Simulation summary

| Crystal | Symmetry | Case | Method | Remark | Result | experimental value |
|---|---|---|---|---|---|---|
| PdIn2 | I4/mcm | - | MACE-MPA-0 (machine-learned potential) | - | E_f -0.40 eV/atom | - |
| tetragonal NiPt₈ | #139 | - | EAM (force field) | - | elastic stiffness c44 90.05 GPa; ν_H 0.383; speed of sound (longitudinal, polycrystalline) 4.275 km/s; v_t (polycrystal) 1.863 km/s; θ_D from the mean sound velocity 256.6 K | - |
| orthorhombic GaAl₅P₅As | #25 | strained +4.5% in shear between [001] and [010] | GLLB-SC | - | CBM effective mass 0.34 m_e | - |
| Na2BaNb2O7 | I4/mmm | - | LDA | - | calculated lowest direct band-gap energy E_dir 1.957 eV | - |
| rhombohedral Sc₂MgS₄ | #166 | - | r2SCAN+D3(BJ) | - | direction-averaged hole mass m_h (harmonic mean) 1.758 m_e; Hill shear modulus 10.89 GPa; isotropic Young's modulus in the Voigt–Reuss–Hill (VRH) scheme 29.97 GPa; elastic stiffness c11 75.37 GPa; elastic stiffness c12 40.89 GPa | - |
| monoclinic Zn₃Au₂Sc₂ | #12 | - | GAM | - | density of electronic states g(E) within roughly 0.2 eV on either side of the Fermi level 0.567 states/eV per atom | - |
| cubic AlCuAgMn | #216 | (001) in-plane biaxial strain of +2%, no out-of-plane cell relaxation | r²SCAN | - | density of electronic states g(E) within roughly 0.2 eV on either side of the Fermi level 0.347 states/eV per atom; mean Fermi velocity ⟨v_F⟩ 8.229 10⁵ m/s; spin polarisation of the electronic states near the Fermi level -23.47 %; maximum local spin moment 3.942 μB; energy relative to the unstrained structure 8.153 meV/atom; mean in-plane normal stress in the tension-positive convention 4.219 GPa | - |
| hexagonal SnRh₂Ba | #194 | (101̄0) in-plane biaxial strain of -3%, no out-of-plane cell relaxation | PBEsol | - | energy relative to the unstrained structure 16.50 meV/atom; mean in-plane normal stress in the tension-positive convention -3.005 GPa | - |
| tetragonal BiGa₃Te₂ | #139 | - | optB88-vdW | - | density of electronic states g(E) within roughly 0.2 eV on either side of the Fermi level 0.414 states/eV per atom | - |
| rhombohedral Ir₄P₄Se₃S | #146 | - | HSE06 | - | mean atomic volume 16.0 Å3/atom | - |
| rhombohedral Ni₃Se₄ | #166 | - | r2SCAN+rVV10 | - | density of electronic states g(E) within roughly 0.2 eV on either side of the Fermi level 0.387 states/eV per atom | - |
| monoclinic GaScY₆N₈ | #10 | - | PET-OMAD-S (machine-learned potential) | without LO-TO splitting | maximum zone-center phonon frequency (no LO-TO splitting) 592 cm^-1 | - |
| tetragonal Cu₃AgCo₂ | #123 | keeping the Pt₂AgCu₃ lattice | AM05 | - | magnetic moment 0.56 Bohr magnetons per atom | - |
| monoclinic In₂Cd₄AsPN₈ | #6 | keeping the Zn₄In₂AsPN₈ lattice | PBEsol | doubtful | direction-averaged hole mass m_h (harmonic mean) 1.158 m_e | - |
| B20-type MnGe | - | (111) in-plane biaxial strain of +1% | r²SCAN | doubtful | mean atomic volume 14.0 Å3/atom | - |
| hexagonal MnB₂ | #191 | keeping the NbB₂ lattice | MS-PBEl | - | magnetic moment 1.08 Bohr magnetons per atom | unstrained MnB2 (P6/mmm): saturation moment per atom = 0.19 μB (per Mn atom, corrected for Mn3B4 impurity) |
| orthorhombic Sr₂Sb₂O₇ | #63 | - | r²SCAN | - | E_f -2.28 eV/atom | - |
| RuCrSb2 | Pmc21 | spins up-down-up-down | r²SCAN | - | magnetic moment 0.00 Bohr magnetons per atom | - |
| tetragonal Co₅Y₂As₂ | #123 | - | PET-OMat-S (machine-learned potential) | without LO-TO splitting | maximum zone-center phonon frequency (no LO-TO splitting) 334 cm^-1 | - |
| triclinic C₁₂H₁₂N₂S₂ | #2 | - | HLE17 | - | calculated energy gap 2.98 eV | - |
| monoclinic Ni₅Co | #12 | (001) in-plane biaxial strain of -1% | PBEsol | - | lattice parameter a 4.198 Å; unit-cell parameter b 7.266 Å; unit-cell parameter c 4.259 Å; theoretical density 9.545 g/cc; mean nearest-neighbor separation 2.416 Å; distance from nickel to the closest atom in its first coordination shell 2.410 Å | - |
| monoclinic C₃ClN | #11 | at 3 GPa | HLE16 | doubtful | direction-averaged hole mass m_h (harmonic mean) 1.785 m_e | - |
| hexagonal Mo₃CrC₂N₂ | #187 | - | PBEsol | - | E_f -0.38 eV/atom | - |
| monoclinic Co₂Na₂TeO₆ | #12 | - | MACE-MPA-0 (machine-learned potential) | doubtful: the cells may differ in a second way, such as a distortion that only some of them made, so their differences needn't come from the stated change | mean atomic volume 12.7 Å3/atom | - |
| trigonal MnS₂ | #164 | (0001) in-plane biaxial strain of +1.2% | HSE06 | - | calculated energy gap 0.00 eV | unstrained MnS2 (Pa-3): band gap = 2.0 eV (approximate value quoted from Zhou et al.) |
| monoclinic SrRaSTe | #8 | - | OFR2 | - | direction-averaged hole mass m_h (harmonic mean) 0.509 m_e | - |
| tetragonal CoIrSc₂ | #123 | 33% unlike-species pairs, P4/mmm ordering | optPBE-vdW | - | magnetic moment 0.06 Bohr magnetons per atom | - |
| orthorhombic Co₄Al₂WMo | #38 | - | PBEsol | - | magnetic moment 0.09 Bohr magnetons per atom | - |
| HgSn3TeSe3 | Amm2 | - | MS-PBEl | doubtful: it includes the strain energy of another functional's geometry | E_f -0.25 eV/atom | - |
| cubic Ni₇Co | #225 | - | MVS | - | magnetic moment 0.91 Bohr magnetons per atom | - |
| orthorhombic Ta₅Sc | #65 | at 1 GPa | r2SCAN+SOC | - | mean atomic volume 18.6 Å3/atom | - |
| Ba3Au2Zn2P4 | P-3m1 | at 2 GPa | LDA | - | density of electronic states g(E) within roughly 0.4 eV on either side of the Fermi level 0.159 states/eV per atom | - |